Simulation summary

compound & space group & case & experimental value & theory & remark & result \\
\hline
CdCsP & P-6m2 & - & - & PBEsol & - & lowest zone-centre optic mode frequency (negative when imaginary) 59.89 cm⁻¹; lattice thermal conductivity (κ_xx + κ_yy + κ_zz)/3 at room temperature 1.781 W/mK; 300 K lattice thermal conductivity (LTC) transverse to the c axis 2.203 W/mK; lattice thermal conductivity in the c direction at room temperature 0.936 W/mK; directionally averaged lattice thermal conductivity at room temperature without isotope scattering 1.798 W/mK \\
CdSe & Fm-3m & - & CdSe (P63mc): volume 28.05 Å³/atom (diffraction) & HSE12 & - & mean atomic volume 22.9 Å³ per atom \\
PtMoW2 & P4/mmm & - & - & PBEsol & - & mean atomic volume 15.3 Å³ per atom \\
IrRhZnSn & F-43m & - & - & PET-MAD-S 1.6 (machine-learned potential) & - & lowest zone-centre optic mode frequency (negative when imaginary) 133.8 cm⁻¹ \\
M-YTaO4 & C2/c & at 3 GPa & YTaO4 (P2/c) at ambient pressure: volume 12.21 Å³/atom (diffraction) & r2SCAN+SOC & - & mean atomic volume 12.0 Å³ per atom \\
CuKS & P63/mmc & - & - & MACE-MPA-0 (machine-learned potential) & - & formation energy per atom -0.71 eV/atom \\
C2HgN2Se2 & P21/c & - & - & GW (G0W0@HSE06) & - & calculated bandgap energy 4.60 eV \\
HgSnS2 & C2 & - & - & HSE06 & doubtful & conduction-band effective mass 0.21 mₑ \\